At the r²SCAN+D3(BJ) level, 1T-tin(IV) selenide shows a calculated min. direct gap of 1.211 eV. As measured, it has a smallest direct gap of 1.62 eV (CdI2 type, single crystal, 300 K, forbidden direct transitions, optical absorption edge).
According to DFT-PBE, nickel (Ni) has a DOS near EF (about ±0.2 eV) of 1.604 states/eV per atom, an average vF of 2.925 10⁵ m/s, a spin polarization near EF of -79.03 %, a largest local magnetic moment (spin contribution) of 0.651 Bohr magnetons, a polycrystalline shear modulus in the Voigt-Reuss-Hill approximation of 93.05 GPa and a Hill Young's modulus EH of 240.4 GPa. Experiment gives it an ordered moment of 0.6 μB (for Ni, reduced to saturation at 0 K), a shear modulus of 73 GPa (approximate, sample dependent) and a Young's modulus of 207 GPa (bulk).
At the DFT (LDA) level, tetragonal ordered CuIn0.5Al0.5Te2 [I-4, no. 82] (uniaxial [110] strain of +2.4%, laterally clamped) (remark: doubtful: it includes the strain energy of another functional's geometry) shows a strain energy per atom of 10.73 meV per atom.
At the DFT (LDA) level, rhombohedral GaZnPS [R3m, no. 160] ((0001)-plane biaxial strain: -1.5%, cell clamped out of plane) shows a calculated min. direct gap of 1.776 eV.
According to DFT (LDA), K2AgAlCl6 [Fm-3m] (+0.8% biaxial strain in the (001) plane) has a calculated E_gap of 1.62 eV.
At the DFT (LDA) level, Zr5Nb3 [Pm] shows a mass density of 7.686 g/cc, a mean NN distance of 2.797 angstrom, a lattice constant a of 5.512 angstrom, a lattice parameter b of 2.853 angstrom, a c lattice constant of 10.09 angstrom and an interaxial angle β in the conventional cell of 90.32 °.
According to DFT-PBE, MnFe2Pt2Ni7 [Pmmm] (-1% uniaxial strain along [001]) has a longest center-to-vertex distance in the Ni coordination polyhedron of 2.642 angstrom and a mean ε_trans of 0.380 %.
According to MACE-MPA-0 (machine-learned potential), monoclinic TaLi3Se2Te2 [Cc, no. 9] has a polycrystalline shear modulus in the Voigt-Reuss-Hill approximation of 6.51 GPa, a Hill Young's modulus EH of 16.80 GPa, a highest Gamma-point phonon wavenumber of the calculated cell of 362.6 cm^-1 and a relative energy E_rel (reference: Cmm2 ordering) of 4.590 meV per atom.